DFT results

compound	symmetry	theory	result	measured
Y4AlGaN6	R3	PET-OMat-S+D3(BJ) (machine-learned potential)	G_VRH 36.43 GPa; E_VRH 99.54 GPa; elastic stiffness c11 176.5 GPa; elastic stiffness c12 123.4 GPa; elastic stiffness c13 106.0 GPa; elastic stiffness c33 126.6 GPa	-
B31 MnP	-	GGA-PBE	mean atomic volume 12 A^3/atom	volume = 12.34 Å³/atom (diffraction)